First-principles data

Formula & Symmetry & Case & expt. & Functional & Remark & Result \\
\hline
indium scandium aluminum nitride In$_2$ScAlN$_4$ & R3m & - & - & PET-OMat-S (machine-learned potential) & - & shear modulus (VRH average) 104.3 GPa; modulus of elasticity (Hill average) 263.6 GPa; C$_{11}$ 344.9 GPa; C$_{12}$ 130.2 GPa; C$_{13}$ 83.66 GPa; C$_{33}$ 387.2 GPa \\
C1 In2 O1 & P-6m2 & - & - & DFT (PBEsol) & - & formation energy per atom -0.1 eV/atom \\
LuTaO4 & P-4m2 & - & LuTaO4 (P2/c): volume 11.92 Å³/atom (diffraction) & PET-OMat-S (machine-learned potential) & - & cell volume per atom 11 Å³ per atom \\
tungsten molybdenum oxide WMoO$_6$ & P4/nmm & - & - & MACE-MPA-0 (machine-learned potential) & - & cell volume per atom 15 Å³ per atom \\
gallium aluminum arsenide Ga$_2$AlAs$_3$ & P6$_3$mc & - & - & DFT (PBE) & - & cell volume per atom 24 Å³ per atom \\
stannite-type Cu$_2$ZnGeTe$_4$ & - & (001) in-plane biaxial strain of -0.5% & - & DFT (PBEsol) & - & cell volume per atom 26 Å³ per atom \\
gallium phosphide GaP & F-43m & at the lattice parameters of GaAs & unstrained GaP (F-43m): smallest direct gap 2.9 eV (0 K) & GW (G0W0 from PBE) & - & computed lowest direct band-gap energy E$_{dir}$ 1.527 eV \\
tungsten molybdenum oxide W$_2$MoO$_9$ & Cmmm & - & - & PBE0@PBE & - & computed band gap 2.5 eV \\
Ni$_2$Au$_2$In$_3$Sn$_3$ intermetallic & P3m1 & (10-10) plane strained biaxially by +1.6%, remaining dimensions unchanged & - & rSCAN & - & near-Fermi-level density of states (DOS, window half-width ≈ 0.2 eV) 0.324 states/eV per atom \\
Al1 B2 In1 P4 & Amm2 & uniaxial strain ∥ [001]: +2%, transverse dimensions constant & - & PET-MAD-S 1.6+D3(BJ) (machine-learned potential) & - & min. optical phonon freq. at Γ (imag. as negative) 69.10 cm-1 \\
In5Ga3N8 & Cmm2 & - & - & DFT (PBEsol) & doubtful: the gap is so narrow that the bands may be inverted & hole effective mass (harmonic mean over directions) 0.082 m_0 \\
MnFeCo & I4mm & - & - & DFT (PBEsol) & doubtful & DOS spin polarization near E$_F$ 46.44 % \\